According to r²SCAN, MnIr2Al in P4/mmm has a magnetic moment per atom of 1.00 μ_B/atom.
At the LDA level, MnFePtNi in Pmmm (at p = 1.5 GPa) shows a magnetic moment per atom of 0.00 μ_B/atom.
At the r²SCAN level, Rb3TcO4 in I-42m (under uniaxial strain of +2% in the [100] direction) shows a strain energy of 1.242 meV/atom and a uniaxial stress (tension positive) of 0.988 GPa.
At the GGA-PBEsol level, Ti2VIr2CoAl2 in I222 shows an average volume per atom of 13.6 A^3/atom.
At the GGA-PBEsol level, Ti4WC2N3 in R3m shows an average DOS within approximately ±0.2 eV of the Fermi level of 0.406 states/eV per atom.
At the SevenNet-l3i5 (machine-learned potential) level, BaPtN in P42/mmc shows an average volume per atom of 20.9 A^3/atom.
According to PET-OMat-S (machine-learned potential), Cu2HgSnS3Te in Cm has an average volume per atom of 24.0 A^3/atom.
At the GGA-PBEsol level, FeIr3 in Pm-3m (+2.25% biaxial strain in the (111) plane) shows an average volume per atom of 13.8 A^3/atom.
At the GGA-PBEsol level, W2Au10Zn3Pd in Amm2 (biaxially strained by -0.5% in the (001) plane) shows an average volume per atom of 16.0 A^3/atom.
At the GGA-PBEsol level, PbAgAsS4 in I-4 shows a me* of 3.39 m_e.
At the HSE06+D3(BJ) level, NbPtS2Se2 in Cm shows a calculated electronic band gap of 0.00 eV.
At the r²SCAN level, ZrNiGa in P-62m shows an average volume per atom of 15.5 A^3/atom.
According to HSE, Au2AlGaO4 in R-3m has a crystallographic density Dx of 9.945 g/cm3, an average nearest-neighbour interatomic distance of 1.993 Å, a length of lattice vector a of 2.960 Å, a c-axis lattice parameter of 36.61 Å and a mean Au-site bond distance (CN = 2) of 2.086 Å.
According to HSE, HfSc2Pt2Ag3 in Amm2 (at p = 20 GPa) has an average volume per atom of 16.7 A^3/atom.
At the LDA level, Sn2PtSe5S in Cm shows a calculated direct gap Eg,dir of 0.759 eV.
At the LDA level, C14H14Cl2ZnN2O in P-1 (remark: doubtful) shows a me* of 5.42 m_e.
At the HSE level, Ti3Co2Al3 in P-62m shows an average DOS within approximately ±0.2 eV of the Fermi level of 0.156 states/eV per atom, an arithmetic mean of the Voigt and Reuss shear moduli of 94.42 GPa, a Young's modulus (Voigt–Reuss–Hill average) of 235.1 GPa, a C11 of 278.7 GPa, a C12 of 114.6 GPa and a C13 of 77.14 GPa.
According to GGA-PBEsol, Y2FeC in Immm (biaxially strained by +0.5% in the (001) plane) has a length of lattice vector a of 3.516 Å, a unit cell dimension b of 3.650 Å, a c-axis lattice parameter of 12.57 Å, a crystallographic density Dx of 5.059 g/cm3, an average nearest-neighbour interatomic distance of 2.115 Å and a shortest Fe nearest-neighbour distance of 1.825 Å.
According to PBEsol+DMFT, Fe3PdNi12 in P4/mmm (shear strain of +3% between the [001] and [110] directions) has a largest screened d-shell local moment in the paramagnetic phase of 2.533 Bohr magnetons and an instantaneous d-shell moment (maximum over sites) of 2.754 Bohr magnetons.
Experiment gives LaHfNO2 (Pnma) a band gap of 3.35 eV. At the rev-vdW-DF2 level, LaHfNO2 in Pmma shows a calculated direct gap Eg,dir of 1.196 eV.
At the HSE level, BaYLiSSe2 in Cmcm (on the lattice of BaScLiSSe2) shows a calculated electronic band gap of 2.19 eV.
According to HSE, Ni3Sn4 in C2/m (shear strain of +3% between the [001] and [010] directions) has an average DOS within approximately ±0.2 eV of the Fermi level of 0.310 states/eV per atom.
According to PET-OMAD-S (machine-learned potential), Cs2TlCl3 in Immm has an E_f of -1.65 eV/atom.
According to GGA-PBEsol, MnCo3Fe2Ni2 in P-4m2 (remark: not the ground state) has an average volume per atom of 10.6 A^3/atom.